Calculated properties

Q: What does DFT-PBEsol give for anatase HfO2 (I41/amd)?
A: The ΔE (vs. P21/c phase) is 66.09 meV atom⁻¹.

Q: What does r2SCAN+D3(BJ) give for Cd2ZnCl6 (No. 164) (+4.5% axial strain in the [11-20] direction)?
A: The elastic strain energy is 4.979 meV atom⁻¹ and the uniaxial stress σ (positive in tension) is 1.528 GPa.

Task: estimate the DFT-PBE result for ordered Sn0.25Ge0.5Si0.25O2 (No. 143).
Answer: atomic volume 19 Å³ per atom

Task: estimate the PET-MAD-S 1.6 (machine-learned potential) result for defect chalcopyrite mercury indium selenide (-0.75% biaxial strain parallel to (001)).
Answer: lowest optical phonon frequency at Γ (imaginary shown as negative) 41.25 cm-1

Q: What does DFT-PBEsol give for NbMo (Pm-3m)?
A: The atomic volume is 16 Å³ per atom.

Task: estimate the vdW-DF-cx result for Zn2NCl (No. 156).
Answer: lowest optical phonon frequency at Γ (imaginary shown as negative) 89.41 cm-1

Task: estimate the DFT-PBEsol result for wurtzite gallium phosphide (No. 186).
Answer: lowest optical phonon frequency at Γ (imaginary shown as negative) 73.53 cm-1

Task: estimate the DFT-PBEsol result for Mn2PF (R-3m).
Answer: net magnetic moment μ 0.0 Bohr magnetons per atom

Q: What does PBE+D3(BJ) give for HfReS2Se2 (No. 187) (at the lattice parameters of MoReS2Se2)?
A: The mean nearest-neighbour (NN) spacing is 2.502 Å and the ⟨dNN⟩ (Hf site, 6-fold coordination) is 2.613 Å.

Task: estimate the PBE+D3(BJ) result for Li2ClF (No. 123) (+3% axial strain in the [100] direction) (remark: doubtful).
Answer: lowest optical phonon frequency at Γ (imaginary shown as negative) -227.5 cm-1

Q: What does revTPSS give for ordered Ge0.9Sn0.1 (No. 160) (remark: doubtful)?
A: The density of electronic states g(E) within roughly 0.2 eV on either side of the Fermi level is 0.041 states/eV per atom.

Task: estimate the HSE06@PBE result for AlGa2N3 (No. 36) (+1.2% axial strain in the [010] direction).
Answer: calculated band gap 3.9 eV
As measured, AlGa2N3 (alloy, P63mc) has a band gap of 4.09 eV (film, photoluminescence peak).

Task: estimate the DFT-r2SCAN result for Cs4Pb3GeBr12 (No. 229).
Answer: me* 0.21 m₀

Q: What does GFN1-xTB (tight binding) give for indium phosphide (InP) (-1% biaxial strain parallel to (001))?
A: The elastic strain energy is 1.293 meV atom⁻¹ and the mean biaxial stress (tension positive) is -0.786 GPa.

Task: estimate the DFT-PBE result for ordered Hf0.25Ti0.75Si2 (No. 21).
Answer: density of electronic states g(E) within roughly 0.4 eV on either side of the Fermi level 0.332 states/eV per atom

Q: What does DFT-PBEsol give for ordered AlAs0.4Sb0.6 (No. 119) (+1% biaxial strain parallel to (001))?
A: The strain perpendicular to the (001) plane is -1.036 %.